Simulation summary

Compound & Space group & Case & Theory & Remark & Result & experimental value \\
\hline
Nb1 S4 W1 & - & nanosheet, in-plane uniaxial ε = +2%, ⊥ shortest lattice translation, other dimensions kept constant & DFT (PBEsol) & - & DOS within ~0.2 eV of E$_F$ 0.438 states/eV per atom; strain energy per atom 4.194 meV per atom; uniaxial stress (tension positive) 2.423 N/m & - \\
AlSb & F-43m & - & DFT (LDA) & - & formation energy per atom -0.15 eV per atom & formation enthalpy = -50.2 kJ/mol, or -0.26 eV/atom \\
monoclinic Al1 B1 Ga4 Sb6 & Cm & - & MACE-MPA-0 (machine-learned potential) & - & formation energy per atom -0.02 eV per atom & - \\
monoclinic Al1 As4 In4 P1 & Cm & (010) plane strained biaxially by -3% & DFT (r2SCAN) & - & hole conductivity effective mass (directional harmonic mean) 0.143 m_0; strain energy per atom 19.31 meV per atom; mean in-plane normal stress in the tension-positive convention -3.914 GPa & - \\
monoclinic silicon diselenide & C2 & (001) plane strained biaxially by -1% & HSE06@PBE & - & calculated E$_g$ 2.38 eV & unstrained SiSe2 (phase not stated): band gap = 2.4 eV \\
orthorhombic B2 N3 Sc1 & Cmc2$_1$ & - & DFT (PBEsol) & - & ρ 3.813 g/cm³; mean nearest-neighbour distance 1.668 Å; unit-cell edge length a 2.751 Å; lattice parameter b 15.94 Å; lattice parameter c 4.313 Å; average distance from the Sc site to its 4 nearest neighbors 2.081 Å & - \\
Cd3HgS3Se & Pm & - & SevenNet-l3i5 (machine-learned potential) & - & formation energy per atom -0.52 eV per atom & - \\
trigonal In4 S2 Se1 Te1 & P3m1 & (0001) plane strained biaxially by +1.5% & PBE+D3(BJ) & - & unit-cell edge length a 4.097 Å; lattice parameter c 16.32 Å; ρ 5.109 g/cm³; mean nearest-neighbour distance 2.663 Å; shortest bond length from S to its first coordination sphere 2.592 Å; distance from sulfur to the furthest atom in its first coordination sphere 2.593 Å & - \\
cubic Ca1 Na3 Se4 Y1 & P-43m & - & PET-OMat-S (machine-learned potential) & - & lowest zone-centre optic mode frequency (negative when imaginary) 43.17 cm-1 & - \\
trigonal Al2 Ga1 N4 Sc1 & P3m1 & - & PET-OMat-S (machine-learned potential) & - & volume 11.9 Å3/atom & - \\
monoclinic Ag1 Au3 In2 & C2/m & pressure: 4 GPa & r2SCAN+rVV10 & - & DOS within ~0.2 eV of E$_F$ 0.263 states/eV per atom & - \\
orthorhombic Bi1 Fe1 O6 Pb1 Ti1 & Imm2 & (100) plane strained biaxially by -1.5% & DFT (r2SCAN) & - & CBM effective mass 1.67 m_0 & - \\
Sb2TiAlO6 & Pmm2 & - & DFT (PBEsol) & - & calculated E$_g$ 0.00 eV & - \\
rhombohedral B3 In3 Sc1 & R3m & (0001) plane strained biaxially by +1.5% & DFT (PBEsol) & - & calculated E$_g$ 0.00 eV & - \\
monoclinic Al1 Lu1 O8 Ta2 & P2 & - & DFT (PBEsol) & - & formation energy per atom -3.17 eV per atom & - \\
Pt2Bi3Sb & P21 & - & DFT (PBEsol) & - & ρ 12.82 g/cm³; mean nearest-neighbour distance 2.724 Å; unit-cell edge length a 6.656 Å; lattice parameter b 6.659 Å; lattice parameter c 6.660 Å; β (conventional cell) 91.49 degrees & - \\
trigonal ordered In$_{0.5}$Ga$_{0.5}$P & P3m1 & - & PET-MAD-S 1.6 (machine-learned potential) & - & volume 23.0 Å3/atom & - \\
zinc-blende Si$_{0.5}$Ge$_{0.5}$ & F-43m & - & SevenNet-l3i5 (machine-learned potential) & - & volume 21.9 Å3/atom & - \\
AgCu2Al & Fm-3m & - & DFT (PBEsol) & - & C$_{44}$ 77.75 GPa; orientationally averaged unscreened plasma frequency 9.141 eV; ρ$_{0λ}$ averaged over transport directions 7.551 10⁻¹⁶ Ω m²; Poisson's ratio ν$_H$ in the Hill approximation 0.414 & - \\
Bi2FeAlO6 & R3 & -1.2% uniaxial strain along [1-100] & DFT (PBE) & not the ground state & volume 12.3 Å3/atom & - \\
tetragonal Ag1 B2 Na1 Se4 & I422 & pressure: 4 GPa & WC & - & calculated E$_g$^dir 0.874 eV & - \\
TiO2 & Fd-3m & +2.25% biaxial strain in the (001) plane, other dimensions held & DFT (PBE) & - & calculated E$_g$^dir 3.218 eV & unstrained TiO2 (anatase, I41/amd): smallest direct gap = 3.98 eV (experiment quoted from earlier work) \\
W2MoS5Se & Cm & - & PET-MAD-S 1.6+D3(BJ) (machine-learned potential) & - & formation energy per atom -0.97 eV per atom & - \\
trigonal B2 Cl8 Mg1 & P-3m1 & - & PBE+D3(BJ) & - & lowest zone-centre optic mode frequency (negative when imaginary) -74.21 cm-1; direction-averaged optical dielectric constant 2.867; directionally averaged long-wavelength refractive index 1.693 & - \\
monoclinic ordered GeS$_{0.25}$Se$_{0.75}$ & Pm & (001) plane strained biaxially by -2.4% & rev-vdW-DF2 & doubtful: the gap is so narrow that the bands may be inverted & CBM effective mass 0.22 m_0 & - \\
rutile-type magnesium fluoride & - & -0.8% uniaxial deformation along [110] & vdW-DF-C09 & - & CBM effective mass 0.52 m_0 & - \\
gallium(II) sulfide & - & nanosheet, uniaxial strain ε$_{yy}$ = +1%, y in-plane and ⊥ shortest lattice vector & PET-MAD-S 1.6 (machine-learned potential) & - & strain energy per atom 0.900 meV per atom; uniaxial stress (tension positive) 0.810 N/m & - \\
trigonal strontium zinc niobate & P-3m1 & - & MACE-MPA-0+D3(BJ) (machine-learned potential) & - & formation energy per atom -2.89 eV per atom & - \\
cubic C1 Fe3 Zn1 & Pm-3m & (001) plane strained biaxially by +0.8% & DFT (PBE) & - & ρ 7.420 g/cm³; mean nearest-neighbour distance 2.052 Å; shortest bond length from C to its first coordination sphere 1.884 Å; distance from carbon to the furthest atom in its first coordination sphere 1.907 Å; out-of-plane strain normal to (001) -0.452 % & - \\
orthorhombic Ge1 Si2 Ti2 Zr1 & Cmmm & pressure: 5 GPa & DFT (LDA) & - & calculated E$_g$ 0.00 eV & - \\
PbCuHfO4 & I4mm & - & DFT (PBEsol) & - & ρ 9.328 g/cm³; mean nearest-neighbour distance 2.067 Å; unit-cell edge length a 3.711 Å; lattice parameter c 13.27 Å; average distance from the Pb site to its 8 nearest neighbors 2.826 Å & - \\
Zr2Si2SO7 & Cm & - & DFT (LDA) & doubtful: it includes the strain energy of another functional's geometry & formation energy per atom -3.12 eV per atom & - \\